compound	symmetry	case	theory	remark	result	measured
MgZr$_2$Si	P4/mmm	-	SG4	-	lowest ω$_{opt}$(Γ) (< 0 if imaginary) 176.5 cm^-1	-
Cs$_2$TlPO$_4$	Imm2	-	r2SCAN+D3(BJ)-ATM	doubtful	hole eff. mass (directional harmonic avg.) 2.863 m_0	-
ZrCuGeSi	P4/nmm	-	GGA-PBEsol	-	N(E) within ~0.2 eV of E$_F$ 0.417 states/eV per atom; shear modulus (VRH average) 88.65 GPa; Young's modulus E in the Hill approximation 218.2 GPa; stiffness matrix element C11 233.9 GPa; stiffness matrix element C12 90.13 GPa; stiffness matrix element C13 93.03 GPa	-
ScIn$_2$AlN$_4$	Amm2	at 8 GPa	r2SCAN meta-GGA	-	mean atomic volume 13 Å³/atom	-
W$_2$TaSi$_2$C$_5$	P3m1	-	rSCAN	-	N(E) within ~0.2 eV of E$_F$ 0.280 states/eV per atom	-
GeSiS4	I-4	-	r2SCAN meta-GGA	-	mean atomic volume 23 Å³/atom	-
Nb$_5$C$_2$N$_3$	P$\bar{6}$m2	-	GGA-PBEsol	without LO-TO splitting	highest optical phonon frequency at Γ 679 cm^-1	-
Pt$_2$Cd	P$\bar{3}$m1	on the lattice of Pt2Ag	WC	-	theoretical band gap 0.0 eV	-
B4PAsSb2	R3m	+1% uniaxial strain along [11-20]	DSH	-	theoretical band gap 1.0 eV	-
B2 ScZn	-	-	r2SCAN meta-GGA	-	mean atomic volume 18 Å³/atom	volume 18.80 Å³/atom (diffraction)
BiTlF$_6$	R$\bar{3}$	+1.2% biaxial strain in the (10-10) plane	GGA-PBEsol	-	mean atomic volume 20 Å³/atom	-
MoFe2AlN	P4/mmm	-	mBEEF	-	magnetic moment 0.8 Bohr magnetons per atom	-
CoZnSi	P2$_1$/m	-	GGA-PBEsol	without LO-TO splitting	highest optical phonon frequency at Γ 456 cm^-1	-
Cd$_2$Hg$_2$SeTe$_3$	R3m	-	PET-OMAD-S (machine-learned potential)	-	compression modulus 42 GPa	-
CaZnP	C2/m	-	DFT-LDA	doubtful	electron effective mass 1.41 m_0	-
Y$_2$In$_2$GaN$_5$	R$\bar{3}$m	on the lattice of Sc2In2GaN5	GGA-PBEsol	-	theoretical band gap 1.5 eV	-